Computed values

We ran GGA-PBE on the (010) surface of GeSi2 [Imm2] (17.7 Å film, hydrogen-capped) and found that its electron affinity is 3.74 eV.
When the (1 1 1) face of cubic Cu₂O [Pn3̄m] (t_film = 4.9 Å) is calculated with PBEsol+D3(BJ), the electron affinity is 4.47 eV. Experimentally, Cu2O (cuprite, Pn-3m) has an electron affinity of 3.1 eV (300 K, approximate).
We ran GGA-PBE on the (0001) face of quartz-type GeO₂ (t_film = 5.7 Å) and found that its electron affinity is 6.30 eV.
When the (1 0 0) face of monoclinic In₂O₃ [C2/m] (t_film = 19.3 Å) is calculated with DFT-LDA, the electron affinity is 6.09 eV. In the lab, In2O3 (Ia-3) shows an electron affinity of 4.5 eV.
We ran GGA-PBEsol on the (0 1 0) face of orthorhombic Cd₃SSe₂ [Imm2] (t_film = 12.7 Å) and found that its electron affinity is 4.55 eV.
When a 2D sheet of α-SnSe [Pnma] (1L) is calculated with rev-vdW-DF2, the electron affinity is 3.56 eV. Measurements on SnSe (orthorhombic (GeS-type, Pnma)) find an electron affinity of 4.03 eV ((100) face, photoemission plus optical absorption).
We ran r²SCAN+rVV10 on a 2D sheet of monoclinic ZrSnS₄ [P2/m] (3 layers thick) and found that its electron affinity is 6.40 eV.
When the (010) surface of Ta2O5 [Cmmm] (6.5 Å film) is calculated with r2SCAN meta-GGA, the electron affinity is 3.50 eV. Experiment gives Ta2O5 (phase not stated) an electron affinity of 3.2 eV.